Calculations on the neutral point defect V_{S} (next to 1 Cd and 3 Hg) in rhombohedral HgCdS2 in R3m (28 atoms per supercell, pure elements as reference) with PBEsol yield an E_f of 1.70 eV.

With PBE, we obtain for orthorhombic Al2GaInAs2Sb2 in Fmm2 an atomic volume of 28.2 Å^3/atom.

Calculations on the point defect Ge_{Ga} in rhombohedral GaIn3O6 in R3 (1 of 4 replaced) with PBE yield an a of 5.468 Å, a c-axis length of 14.47 Å, an average of the 6 shortest interatomic distances from the doping site of 1.980 Å and a relative change in volume per atom of 0.713 %.

With MEAM (force field), we obtain for monoclinic Al4Ni3 in C2/m (remark: doubtful: it relaxed to a cell whose proportions differ from the given one's by over 8%) a Hill-averaged shear modulus GH of 45.68 GPa, a VRH-averaged elastic modulus E of 120.8 GPa, a ν (Hill average) of 0.323, a longitudinal wave speed cL in a polycrystal of 6.010 km s⁻¹, a vt (polycrystal) of 3.076 km s⁻¹ and a Debye temperature from elastic constants of 426.1 K.

Calculations on rhombohedral RuRe in R-3m with PBEsol yield a density of states within about 0.2 eV of the Fermi energy of 0.978 states/eV per atom and a Fermi-surface average of vF of 5.626 10⁵ m/s.

Calculations on the point defect Ge_{Al} in alpha-lithium aluminium oxide (+1% biaxial strain in the (0001) plane (cubic {111}), 1 in 13 substituted) with HSE06@PBE yield a calculated largest energy gap near the Fermi level of 4.433 eV, a calculated E_gap (HOMO-LUMO) of 1.368 eV, a total magnetic moment per cell of 1 μB and a maximum atom-resolved spin moment of 0.273 μB.

Calculations on orthorhombic Al4WTi in Amm2 with PBE yield an E_form of -0.21 eV per atom.

With HSE03, we obtain for a nanosheet of brucite-type H2FeO2 (3-layer-thick film) (remark: doubtful) a magnetic moment per atom of 0.80 Bohr magnetons per atom.

With PBEsol, we obtain for a (0 0 1)-oriented surface of orthorhombic Al2CuMg in Cmcm (thickness t = 10.7 Å) an average nearest-neighbor distance of 2.520 Å, a slab thickness d between the centres of the outermost atoms of 9.772 Å and a shortest nearest-neighbor distance of 2.453 Å.

With PBEsol, we obtain for the neutral point defect Hf_{Ta} in tetragonal TaHfC2 in P4/mmm (calculated in a cell of 32 atoms) a density of states within about 0.4 eV of the Fermi energy of 0.228 states/eV per atom.

With PBE, we obtain for orthorhombic Sn4Pt in Ccce a density of states within about 0.2 eV of the Fermi energy of 0.314 states/eV per atom.

With HSE06, we obtain for a nanosheet of Sn2Ge2S5Se3 (remark: doubtful: it includes the strain energy of another functional's geometry) a mixing energy relative to isostructural Sn4S5Se3 and Ge4S5Se3 sheets of 18.54 meV atom⁻¹.

With PBEsol, we obtain for the neutral point defect V_{Ni} (4-fold site) in tetragonal trinickel tetrasulfide in I4_1/amd (supercell of 28 atoms, under sulfur-rich conditions) an E_f of 0.40 eV.

With PBE, we obtain for a (11-20)-oriented surface of L11 PdPt in R-3m (thickness t = 5.6 Å) an average nearest-neighbor distance of 2.632 Å, a slab thickness d between the centres of the outermost atoms of 4.243 Å and a shortest nearest-neighbor distance of 2.577 Å.

With r²SCAN, we obtain for a (0 1 0)-oriented surface of monoclinic SnGeSb2Te5 in Cm (thickness t = 12.4 Å) an E_vac − E_CBM of 3.99 eV.

Calculations on a sheet of VCrCl6 with RPBE yield an E_vac − EF of 5.96 eV.

Calculations on Ta3SiC4 in P-43m with BLYP yield a density of states within about 0.4 eV of the Fermi energy of 0.583 states/eV per atom.

Calculations on the (001) surface of cubic CsO4Cl in F-43m (16.2 Å film) with PBEsol yield an E_vac − E_CBM of 1.63 eV.

With PBE, we obtain for a (0 1 0)-oriented surface of monoclinic Ga3Al3As3Bi2Sb in Cm (thickness t = 19.2 Å) a calculated Eg^dir of 0.435 eV.

Calculations on O substituting for N (site 3 of 4) in Ga3AlN4 in P3m1 (1 in 16) with SevenNet-0 (machine-learned potential) yield a substitution energy E_sub of -1.56 eV.

Calculations on the point defect Y_{Zr} in tetragonal HfZrO4 in P-4m2 (12.5% Y doping) with PBE yield an a of 3.632 Å, a c-axis length of 5.253 Å, an average of the 4 shortest interatomic distances from the doping site of 2.243 Å and a relative change in volume per atom of 0.989 %.

Calculations on the neutral point defect Ti_{Sb} in half-Heusler titanium cobalt antimonide in F-43m (calculated in a cell of 24 atoms) with r²SCAN yield a mean outward relaxation of the nearest neighbours around the defect of -0.098 Å and a maximum atomic displacement in the host lattice of 0.098 Å.

With LDA, we obtain for tetragonal Al2NiMn in P4/mmm an atomic volume of 11.8 Å^3/atom.

With PBEsol0, we obtain for thortveitite-type scandium pyrosilicate a calculated band gap of 7.19 eV.

With PW91, we obtain for a (1 1 1)-oriented surface of cubic strontium difluoride in Fm-3m (thickness t = 6.6 Å) a surface energy per unit area of 0.47 J m⁻². In the lab, it shows a surface energy of 0.356 J/m² (single crystal, (111) face, cleavage).

With PET-OMat-S (machine-learned potential), we obtain for InAg3 in I4/mmm an atomic volume of 19.0 Å^3/atom. When InAg3 (Pm-3m) is measured, the volume is 17.79 Å³/atom (diffraction).

Calculations on P substituting for Si (site 2 of 4) in GeSi4 in R-3m (1 in 24) with r²SCAN yield a calculated largest energy gap near the Fermi level of 0.521 eV and a calculated E_gap (HOMO-LUMO) of 0.000 eV. When Si0.8Ge0.2 (alloy, amorphous) is measured, the optical gap is 1.62 eV (film, hydrogenated (a-Si1-xGex:H), glow discharge).

Calculations on a (1 0 0)-oriented surface of o-hafnium(IV) oxide in Pca2_1 (thickness t = 7.8 Å) with PBE yield an E_vac − E_CBM of 3.02 eV. When HfO2 (phase not stated) is measured, the electron affinity is 2.7 eV.

Calculations on Ti substituting for Ta (site 3 of 4) in TaNbSb2 in P1 (25% Ti) with RPBE yield a calculated E_gap (HOMO-LUMO) of 0.000 eV.

Calculations on a neutral Ti-on-Sr antisite in cubic SrTiO3 in Pm-3m (40-atom cell) with RPBE (remark: doubtful) yield a total magnetic moment per cell of 1.991 μB.

Calculations on the neutral point defect V_{Ge} in monoclinic GeSiN2O in Cm (calculated in a cell of 30 atoms) with PBE yield a calculated largest energy gap near the Fermi level of 2.623 eV and a calculated E_gap (HOMO-LUMO) of 0.198 eV.

With SevenNet-l3i5+D3(BJ) (machine-learned potential), we obtain for Sn substituting for P in Pd3P2S8 in P-3m1 (1 in 4) a substitution energy E_sub of 0.78 eV.